KCuAgBiCl6 (R3) by DFT (PBEsol) → K0 13 GPa
BeHg2Zn2Te5 (R3m) by PET-MAD-S 1.6 (machine-learned potential) → second-order elastic constant C44 18.30 GPa, VRH Poisson's ratio 0.307, vL (polycrystal) 3.285 km/s, polycrystalline shear wave velocity 1.732 km/s, θD from the mean sound velocity 185.5 K
CaAg3Au2 (Imm2) by DFT (PBEsol) → near-Fermi-level density of states (DOS, window half-width ≈ 0.4 eV) 0.375 states/eV per atom, arithmetic mean of the Voigt and Reuss shear moduli 33.92 GPa, modulus of elasticity (Hill average) 91.51 GPa, largest normal-mode wavenumber at the simulation cell's Brillouin-zone center 245.3 cm-1, mixing enthalpy with respect to F-43m CaAu5 and F-43m CaAg5 -45.19 meV per atom, VRH Poisson's ratio 0.349
Cd2Y (Fd-3m) by MACE-MPA-0 (machine-learned potential) → cell volume per atom 24.9 A^3/atom [lab value: Cd2Y (P-3m1): volume = 24.09 Å³/atom (diffraction)]
NaCaCdInBr6 (R3) by HSE06 hybrid DFT → calculated band-gap energy 3.18 eV
Cs2SI3ClBr2 (Fmm2) by HSE06 hybrid DFT (remark: doubtful: it includes the strain energy of another functional's geometry) → mixing enthalpy with respect to I4/mmm Cs2SCl4Br2 and I4/mmm Cs2SI4Br2 9.343 meV per atom
GeBiTe3 (R-3), at the lattice parameters of SiBiTe3 by r2SCAN+D3(BJ) → nearest-neighbor distance averaged over all atoms 2.665 Å, Ge-site bond length averaged over the 4 nearest neighbours 2.542 Å
ordered Sn0.5Ge0.25Si0.25 (R3m), under biaxial strain of +3% in the (0001) plane by PET-OMAD-S (machine-learned potential) → cell volume per atom 28.9 A^3/atom
NaInGeO4 (I-4) by DFT-LDA (remark: doubtful: it includes the strain energy of another functional's geometry) → enthalpy of formation -1.81 eV/atom
Y2PtCd (Fm-3m) by PET-OMAD-S (machine-learned potential) → enthalpy of formation -0.76 eV/atom
La2ZrInO (P4/mmm) by MACE-MPA-0 (machine-learned potential) → cell volume per atom 23.7 A^3/atom
Al2CS (I-42d) by r2SCAN meta-GGA → lowest zone-centre optic mode frequency (negative when imaginary) 201.5 cm-1, κl,avg (300 K) 63.31 W/m·K, in-plane (⊥ c) lattice thermal conductivity at 300 K 62.30 W/m·K, κph ∥ c at 300 K 65.32 W/m·K, isotropic average of the lattice thermal conductivity tensor at 300 K in the absence of isotopic disorder 64.55 W/m·K
GaAl2As2Sb (Pm) by PBEsol+SOC → calculated band-gap energy 0.62 eV
Y10PN (P2/m), under biaxial strain of +2% in the (001) plane by PET-OMat-S (machine-learned potential) → lowest zone-centre optic mode frequency (negative when imaginary) 36.06 cm-1
Pb4S3Se3Te2 (P3m1) by rVV10 → near-Fermi-level density of states (DOS, window half-width ≈ 0.4 eV) 0.773 states/eV per atom
NaInGeF6 (P312) by r2SCAN meta-GGA → cell volume per atom 16.9 A^3/atom